Calculated properties

Formula  Symmetry  Method  Remark  Result  experiment
Lu(NO₃)(OH)₂  P2₁, No. 4  hybrid DFT (HSE06)  -  calculated least direct gap 5.61 eV; calculated band gap with spin-orbit coupling 5.56 eV  -
Rb₆IBr₅  C2/m, No. 12  hybrid DFT (HSE06)  -  calculated least direct gap 5.19 eV; calculated band gap with spin-orbit coupling 4.93 eV; calculated least direct gap with spin-orbit coupling 4.93 eV  -
U₃O₈  Cmcm, No. 63  r2SCAN+U  -  calculated least direct gap 1.55 eV; calculated band gap with spin-orbit coupling 1.21 eV  U3O8 (Amm2): band gap 1.89 eV (film, UV-vis spectroscopy)
CsSi(P2O7)F  P21  hybrid DFT (HSE06)  -  calculated least direct gap 7.27 eV; calculated band gap with spin-orbit coupling 7.27 eV  -
Tl₂PaPuSe₄  P2/m, No. 10  hybrid DFT (HSE06)  -  calculated least direct gap 0.30 eV  -
Rb₂MnTe₂  Ibam, No. 72  hybrid DFT (HSE06)  -  calculated least direct gap 3.30 eV; calculated band gap with spin-orbit coupling 2.99 eV  -
CsSrLaBr₆  P3̄1c, No. 163  r2SCAN+rVV10  -  calculated least direct gap 4.61 eV  -
KTl(BH₄)₂  R3̄m, No. 166  hybrid DFT (HSE06)  -  calculated least direct gap 5.69 eV; calculated band gap with spin-orbit coupling 5.10 eV; calculated least direct gap with spin-orbit coupling 5.23 eV  -
TlSr₂RuO₆  C2/m, No. 12  DFT (r2SCAN)  -  calculated least direct gap 0.89 eV; calculated band gap with spin-orbit coupling 0.73 eV  -
CuSbTe₂  Pnma, No. 62  hybrid DFT (HSE06)  -  calculated least direct gap 1.06 eV; calculated band gap with spin-orbit coupling 0.63 eV; calculated least direct gap with spin-orbit coupling 0.83 eV  -
BiTaO4  P-1  GW (G0W0 from r2SCAN)  -  calculated least direct gap 4.50 eV; quasiparticle weight at valence top 0.77; quasiparticle weight at conduction bottom 0.81; calculated band gap with spin-orbit coupling 4.16 eV; calculated least direct gap with spin-orbit coupling 4.16 eV  band gap 3.06 eV (powder, UV-vis diffuse reflectance)
TiNb3O2Cl7  C2/c  hybrid DFT (HSE06)  -  calculated least direct gap 1.85 eV  -
Na₃Y₂NpSe₆  C2/m, No. 12  hybrid DFT (HSE06)  -  calculated least direct gap 2.14 eV  -
KBeVSe3  Cmcm  hybrid DFT (HSE06)  -  calculated least direct gap 1.25 eV  -
C₁₃H₆F₅N  P1̄, No. 2  hybrid DFT (HSE06)  -  calculated least direct gap 3.14 eV; calculated band gap with spin-orbit coupling 3.10 eV  -
TlPbPmBr6  P-31c  hybrid DFT (HSE06)  4f levels left out  calculated least direct gap 4.36 eV  -
C10H9ClCuN2O5  C2/m  hybrid DFT (HSE06)  -  calculated least direct gap 3.45 eV  -
La₅MnOs₃O₁₆  P1̄, No. 2  hybrid DFT (HSE06)  -  calculated least direct gap 2.06 eV  -
C₅H₁₈Cl₃N₅O₃RuS  P2₁, No. 4  hybrid DFT (HSE06)  -  calculated least direct gap 3.43 eV; calculated band gap with spin-orbit coupling 3.41 eV  -
AgCdO2  C2/m  DFT (r2SCAN)  -  calculated least direct gap 0.40 eV  -
Sn(OH)Br  C2/m  hybrid DFT (HSE06)  -  calculated least direct gap 2.84 eV; calculated band gap with spin-orbit coupling 2.77 eV; calculated least direct gap with spin-orbit coupling 2.80 eV  -
NaReBr₆  C2/m, No. 12  hybrid DFT (HSE06)  -  calculated least direct gap 0.45 eV  -
Cs3RbCl4  Cmmm  hybrid DFT (HSE06)  -  calculated least direct gap 6.24 eV; calculated band gap with spin-orbit coupling 6.13 eV  -
BePH3  C2  hybrid DFT (HSE06)  -  calculated least direct gap 4.75 eV; calculated band gap with spin-orbit coupling 4.12 eV  -
SmSbO₄  P2₁/c, No. 14  hybrid DFT (HSE06)  4f levels left out  calculated least direct gap 4.28 eV; calculated band gap with spin-orbit coupling 4.24 eV; calculated least direct gap with spin-orbit coupling 4.27 eV  -
Tl₂ScNpS₄  P2/m, No. 10  hybrid DFT (HSE06)  -  calculated least direct gap 1.38 eV  -
LaInBr₄  R3̄m, No. 166  r2SCAN+rVV10  -  calculated least direct gap 2.74 eV  -
NaLa₂WO₆  P2₁/c, No. 14  r2SCAN+U  -  calculated least direct gap 1.78 eV; calculated band gap with spin-orbit coupling 1.69 eV  -
Nb3Ni5Sb5  C2  hybrid DFT (HSE06)  -  calculated least direct gap 1.03 eV; calculated band gap with spin-orbit coupling 0.70 eV; calculated least direct gap with spin-orbit coupling 1.00 eV  -
C₉H₉NO₄  P1̄, No. 2  hybrid DFT (HSE06)  -  calculated least direct gap 3.57 eV; calculated band gap with spin-orbit coupling 3.55 eV  -
Rb₂BiHBr₆  Cm, No. 8  r2SCAN+rVV10  -  calculated least direct gap 3.57 eV; calculated band gap with spin-orbit coupling 2.62 eV  -
Ce3AmO8  R-3m  hybrid DFT (HSE06)  -  calculated least direct gap 1.97 eV  -